Computed values

According to r2SCAN, Sn7Se5Te2 (R-3m) (keeping the Pb7Se5Te2 lattice) (remark: doubtful: the gap is so narrow that the bands may be crossed or inverted) has a calculated minimum vertical band gap of 0.025 eV.

According to WC, PtCo2 (Cmcm) has a density of states within about 0.2 eV of the Fermi energy of 1.008 states/eV per atom, a spin polarization ratio near the Fermi energy of -69.32 % and a largest on-site spin moment of 1.824 μB.

According to LDA, NbVW2 (F-43m) has a density of states within about 0.2 eV of the Fermi energy of 0.708 states/eV per atom and a mean magnitude of the group velocity on the Fermi surface of 6.478 10⁵ m/s.

According to HSE06, La4Ti3O12 (R-3) (+2.25% equibiaxial strain in (0001)) has a calculated minimum vertical band gap of 4.353 eV. Experimentally, unstrained La4Ti3O12 (R-3) has a band gap of 3.9 eV (powder, diffuse reflectance).

At the PET-OMat-S (machine-learned potential) level, Ba2TlTaO6 (Fm-3m) (under uniaxial strain of +0.8% in the [001] direction) shows a volume per atom of 15.5 Å3/atom.

According to optPBE-vdW, chalcopyrite zinc tin arsenide (-0.5% equibiaxial strain in (001)) has a volume per atom of 26.6 Å3/atom. In the lab, unstrained ZnSnAs2 (I-42d) shows a volume of 25.04 Å³/atom (diffraction).

According to HSE06, GaAlBSb3 (C222_1) has a calculated minimum vertical band gap of 1.088 eV.

At the r2SCAN level, Nb2Mo3 (I4/mmm) shows a density of states within about 0.2 eV of the Fermi energy of 0.526 states/eV per atom, a ħω_p (directional average) of 7.159 eV, an ωp (basal plane) of 7.419 eV, an intraband plasma frequency ωp (E ∥ c) of 6.608 eV, a directionally averaged resistivity–mean free path product of 8.136 10⁻¹⁶ Ω m² and a ρλ figure of merit for basal-plane transport of 7.597 10⁻¹⁶ Ω m².

At the PET-OMAD-S (machine-learned potential) level, BeAg2GeTe3Se (P1) shows a B0 of 51 GPa.

According to MACE-MPA-0 (machine-learned potential), MgCd2HgTe4 (P-42m) has a lowest zone-center optical phonon frequency (negative if imaginary) of 24.36 cm-1.

At the HSE06 level, CaCuPN (P4/nmm) (remark: without LO-TO splitting) shows a highest phonon wavenumber at q = 0 (without LO–TO splitting) of 994 cm-1.

According to LDA, ilmenite-type magnesium metagermanate (R-3) has a ΔEf of -2.55 eV/atom. In the lab, MgGeO3 (phase not stated) shows a formation enthalpy of -1208.3 kJ/mol (298 K).

According to HSE06, Cs4KCuO2Se (P4/mmm) has a calculated minimum vertical band gap of 2.087 eV.

According to HSE06, Sc6AlGaN2 (Fm-3m) has a B0 of 119 GPa.

At the PBEsol level, MgInAlS4 (I-4) shows a volume per atom of 23.5 Å3/atom.

At the HISS level, Be3Hg2SSe4 (R3m) shows a volume per atom of 20.7 Å3/atom.

At the PBEsol+D3(BJ) level, Cd2Al2S2Se3 (P-3m1) shows a volume per atom of 22.1 Å3/atom.

At the PBEsol+DMFT level, TaWMo2 (C2/m) shows a calculated band gap Eg of 0.00 eV.

At the r2SCAN level, Ba2Ir2CuRhB4 (C222) shows a calculated band gap Eg of 0.00 eV.

At the PBEsol level, Ag2TaNb5O16 (P1) shows an aggregate shear-wave velocity VS of 2.633 km s⁻¹ and a θD from elastic constants of 381.2 K.

According to r2SCAN0, Cd2Sn3O8 (C2/m) (at 1.5 GPa) has a calculated minimum vertical band gap of 4.254 eV.

At the HSE06 level, open-framework Si (Si24) (Cmcm) (-0.8% uniaxial strain along [010]) shows a calculated band gap Eg of 0.99 eV. Experiment gives unstrained Si (Si24, orthorhombic, Cmcm) a band gap of 1.3 eV (direct, approximate value).

According to WC, NiAs-type PtSn (P63/mmc) has a density of states within about 0.2 eV of the Fermi energy of 0.377 states/eV per atom and a mean magnitude of the group velocity on the Fermi surface of 9.458 10⁵ m/s.

According to PET-OMAD-S (machine-learned potential), BeCdSn2P4 (I-4) has an elastic stiffness constant C44 of 44.49 GPa, a VRH Poisson's ratio of 0.290, an aggregate compressional wave velocity VP of 5.007 km s⁻¹, an aggregate shear-wave velocity VS of 2.725 km s⁻¹ and a θD from elastic constants of 322.4 K.

According to PBEsol, CaB2HfO6 (R-3c) (-3.6% biaxial (0001) strain at constant perpendicular cell length) has a strain energy of 32.58 meV atom⁻¹ and an avg. in-plane stress (+ = tension) of -13.99 GPa.

At the PBEsol level, Ga5AlP4Sb2 (Pmm2) (-0.75% biaxial strain in the (001) plane) (remark: without LO-TO splitting) shows a highest phonon wavenumber at q = 0 (without LO–TO splitting) of 414 cm-1.

At the rVV10 level, W2S3Te (P3m1) (under uniaxial strain of +1% in the [11-20] direction) shows a volume per atom of 20.5 Å3/atom.

According to r2SCAN, LaInSc2Te2 (P4mm) has a volume per atom of 27.9 Å3/atom.

At the RPA@PBEsol level, MnRuP4 (P2/m) (remark: doubtful: it includes the strain energy of another functional's geometry) shows a ΔEf of -0.52 eV/atom.

At the PET-OMat-S (machine-learned potential) level, ZrTaRu2 (P4/mmm) shows a volume per atom of 16.8 Å3/atom.

At the BEEF-vdW level, Ti4PtAg (P4/mmm) shows a density of states within about 0.2 eV of the Fermi energy of 0.633 states/eV per atom.

At the PBEsol level, CaMgAu2 (P4/mmm) (remark: without LO-TO splitting) shows a highest phonon wavenumber at q = 0 (without LO–TO splitting) of 247 cm-1.